Computed values

crystal	space group	case	method	remark	result	experiment
tetragonal bismuth oxyselenide	I4/mmm	+2.25% shear, axes [001] and [100]	HSE	-	theoretical lowest direct band-gap energy E_dir 2.175 eV; E_strain 0.330 meV/atom; shear stress τ 0.267 GPa	-
orthorhombic CH4N2Te	P2_12_12	under 0.5 GPa pressure	HSE06+D3	-	theoretical lowest direct band-gap energy E_dir 2.921 eV	-
α-SnSe	Pnma	-	OFR2	-	theoretical lowest direct band-gap energy E_dir 1.027 eV	smallest direct gap = 1.07 eV (orthorhombic (GeS-type, Pnma), single crystal, 20 K, photoreflectance)
rhombohedral CuRbCs4Sb2	R-3m	uniaxial strain ∥ [1-100]: +2%, transverse dimensions constant	HSE	-	theoretical lowest direct band-gap energy E_dir 1.424 eV; E_strain 1.169 meV/atom; σ (uniaxial, tension positive) 0.405 GPa	-
orthorhombic copper zinc silicon selenide	-	under 1 GPa pressure	HSE	-	theoretical lowest direct band-gap energy E_dir 1.769 eV; 50th-percentile optical transition energy 6.135 eV	Cu2ZnSiSe4 (wurtz-stannite, Pmn21) at ambient pressure: smallest direct gap = 2.35 eV (300 K)
rhombohedral SnTiZrS6	R3	-1% biaxial strain parallel to (0001)	HSE06+D3	-	theoretical lowest direct band-gap energy E_dir 1.880 eV; E_strain 2.554 meV/atom; average of the two in-plane principal stresses (tension taken as positive) -1.651 GPa	-
trigonal YLi3As2	P-3m1	-	MGGAC	-	theoretical lowest direct band-gap energy E_dir 1.891 eV	-
trigonal InSiTe3	P-31m	+4.5% shear, axes [11-20] and [1-100]	HSE06+D3(BJ)	-	theoretical lowest direct band-gap energy E_dir 1.176 eV; 50th-percentile optical transition energy 4.006 eV	-
NaLi2LaBi2	P-3m1	-	HSE	-	theoretical lowest direct band-gap energy E_dir 1.270 eV; directionally averaged hole effective mass (harmonic mean) 0.199 m₀	-
hexagonal AgLuO2	P6_3/mmc	+1.12% shear, axes [0001] and [1-100]	DD-RSH-CAM	-	theoretical lowest direct band-gap energy E_dir 4.956 eV	-
CuZnAlSe3	Cm	-	B3LYP	-	theoretical lowest direct band-gap energy E_dir 2.108 eV	-
B20 iron monosilicide	-	-	LDA	doubtful: the gap is so narrow that the bands may be crossed or inverted	theoretical lowest direct band-gap energy E_dir 0.146 eV	smallest direct gap = 0.07 eV (cubic FeSi (B20), single crystal, 7 K, spectroscopic ellipsometry)